First-principles data

According to PBE, Ba2ZrTiO6 in Pmm2 (+1% biaxial strain in the (010) plane, other dimensions held) has a calculated band gap of 2.33 eV. Experimentally, unstrained Ba2ZrTiO6 (alloy, Pm-3m) has a band gap of 3.3 eV (diffuse reflectance).

According to PBE+D3(BJ), cubic K2SeBr6 in Fm-3m has a calculated band gap of 1.50 eV.

According to LDA, AuAlTe2 in #156 has a calculated band gap of 0.00 eV.

According to HSEsol, Al2PAs in #156 (+0.5% uniaxial strain along [11-20]) has a calculated band gap of 1.86 eV.

At the HSEsol level, a sheet of SnGeSSe shows a calculated band gap of 1.25 eV.

According to SCAN, GaAl3N4 in #215 (-2% biaxial strain in the (001) plane) has a calculated band gap of 3.90 eV. In the lab, GaAl3N4 (alloy, P63mc) shows a band gap of 5.2 eV (film, doped, 295 K, photoluminescence).

At the PBE0@PBE level, MgCdSe2 in #156 shows a calculated band gap of 2.81 eV.

According to HSE06, In3GaP2As2 in #115 has a calculated band gap of 0.58 eV.